First-principles data

rev-vdW-DF2 run on Rb(H2SeO3)(HSeO3) in P212121 finished: formation enthalpy = -1.10 eV atom⁻¹
DFT-PBEsol run on PrLuSe3 in Cmcm finished: volume per atom = 25.4 A^3/atom; vs experiment: volume = 25.67 Å³/atom (193 K, diffraction)
DFT-r2SCAN run on wurtzite cadmium sulphide, geometry optimized at the r²SCAN-D4 level finished: high-frequency dielectric constant ε_∞ = 5.39; vs experiment: electronic permittivity = 5.32 (wurtzite, 298 K)
vdW-DF2 run on tetragonal silver indium sulfide finished: volume per atom = 27.5 A^3/atom; vs experiment: volume = 24.16 Å³/atom (diffraction)
PBE+D3 run on CsLu7S11 in Cmce finished: formation enthalpy = -2.07 eV atom⁻¹
SCAN run on orthorhombic tin monosulfide in Pnma finished: formation enthalpy = -0.47 eV atom⁻¹; vs experiment: formation enthalpy = -24 kcal/mol (298 K)
DFT-PBE run on scheelite lithium gadolinium fluoride finished: formation enthalpy = -3.71 eV atom⁻¹
optB86b-vdW run on beryllium carbide in Fm-3m finished: formation enthalpy = -0.30 eV atom⁻¹; vs experiment: formation enthalpy = -117.15 kJ/mol (298.15 K)
optB88-vdW run on Zr3Al in Pm-3m finished: spin magnetic moment μ_S on the zirconium atom = 0.00 μ_B
DFT-HSE06 run on cesium bismuth telluride in C2/m finished: formation enthalpy = -0.41 eV atom⁻¹
r²SCAN+D4 run on cubic BaF2 in Fm-3m finished: aggregate shear modulus = 25.8 GPa, E (polycrystalline average) = 67.9 GPa, Poisson's ratio (polycrystalline average) = 0.318, c11 = 95.1 GPa, c12 = 45.6 GPa, c13 = 45.6 GPa; vs experiment: shear modulus = 25.5 GPa (298 K, Hill average of single-crystal elastic constants, ultrasonic), Young's modulus = 66.03 GPa (surface modulus of uncoated optical substrate), Poisson's ratio = 0.303 (fluorite, single crystal, 295 K, Hill average of single-crystal constants, ultrasonic pulse), C11 = 89.1 GPa (single crystal, 300 K, adiabatic), C12 = 41 GPa (frankdicksonite, single crystal, 298 K)
DFT-r2SCAN run on KAg11V4O16 in Pbca finished: unit-cell parameter a = 10.421 angstrom, unit-cell edge length b = 16.594 angstrom, cell length c = 10.612 angstrom
DFT-r2SCAN run on cubic boron arsenide finished: unit-cell parameter a = 4.784 angstrom; vs experiment: a = 4.777 Å
PBE+D3 run on CeMoO4Cl in Pc finished: spin magnetic moment μ_S on the cerium atom = 0.69 μ_B, spin magnetic moment μ_S on the molybdenum atom = 0.02 μ_B
DFT-r2SCAN run on K3Cr2P3S12 in P2_1/c finished: formation enthalpy = -0.90 eV atom⁻¹
DFT-HSE06 run on cubic Cs2KMnF6 finished: aggregate shear modulus = 16.9 GPa, E (polycrystalline average) = 43.5 GPa, Poisson's ratio (polycrystalline average) = 0.286
DFT-r2SCAN run on Cd12Ge17B8O58 in P-4 finished: volume per atom = 11.1 A^3/atom; vs experiment: volume = 11.02 Å³/atom (293 K, diffraction)
PBE+D3 run on Heusler Pd2ZrAl in Fm-3m finished: formation enthalpy = -0.81 eV atom⁻¹
B3LYP run on diopside (calcium magnesium metasilicate) finished: calculated electronic band gap = 7.21 eV
r²SCAN+D4 run on CeRhIn5 in P4/mmm finished: K_0 = 77 GPa; vs experiment: bulk modulus = 78.2 GPa (tetragonal HoCoGa5 type, powder, 10 K, high-pressure x-ray diffraction)
PET-OMat (a learned potential that was trained on PBE), at its own relaxed structure and not DFT's run on LaCu2 in P6/mmm finished: formation enthalpy = -0.23 eV atom⁻¹
DFT (LDA) run on zinc-blende CdSe in F-43m finished: aggregate shear modulus = 16.4 GPa, E (polycrystalline average) = 45.1 GPa, Poisson's ratio (polycrystalline average) = 0.371, c11 = 70.4 GPa, c12 = 51.8 GPa, c13 = 51.8 GPa; vs experiment: CdSe (F-43m): Young's modulus = 53 GPa (film, on GaSb (211)B substrate, nanoindentation); CdSe (P63mc): shear modulus = 15.3 GPa, Poisson's ratio = 0.37
revPBE+D3 run on gallium fluoride in R-3c finished: formation enthalpy = -2.51 eV atom⁻¹; vs experiment: formation enthalpy = -1163 kJ/mol (hexagonal)
LAK run on manganese metasilicate in P2_1/c finished: c33 = 129 GPa, c44 = 57.7 GPa, c66 = 55.0 GPa
HSE06, corrected for spin-orbit coupling run on Ba3Bi2TeO9 in P-3c1 finished: calculated smallest valence-to-conduction band separation at the same k-point = 2.39 eV
DFT (LDA) run on PbAlO(BO3) in Pnma finished: c33 = 162 GPa, c44 = 95.0 GPa, c66 = 61.4 GPa
G₀W₀@r²SCAN, plus r²SCAN's shift by spin-orbit coupling run on rock-salt RbI in Fm-3m, on the r2SCAN+rVV10 structure finished: calculated smallest valence-to-conduction band separation at the same k-point = 6.20 eV; vs experiment: band gap = 6.1 eV (rocksalt)
PBE0 run on hexagonal germania finished: unit-cell parameter a = 5.064 angstrom, cell length c = 5.698 angstrom; vs experiment: a = 4.987, c = 5.652 Å (α-quartz type, 299 K)
r²SCANh run on alpha′-gallium(III) sulfide in Cc finished: calculated smallest valence-to-conduction band separation at the same k-point = 3.00 eV; vs experiment: band gap = 3.05 eV (monoclinic, single crystal, 300 K, thermoreflectance)
DD-r²SCANH with spin-orbit coupling run on Ba2V4Te3O18 in C2/c, based on the r2SCAN crystal structure finished: calculated electronic band gap = 5.15 eV
vdW-DF3-opt2 run on Tb3Fe5O12 garnet finished: volume per atom = 11.7 A^3/atom; vs experiment: volume = 12.02 Å³/atom (diffraction)
HSE06, corrected for spin-orbit coupling run on Ba2BiInSe5 in Cmc2_1 finished: formation enthalpy = -1.34 eV atom⁻¹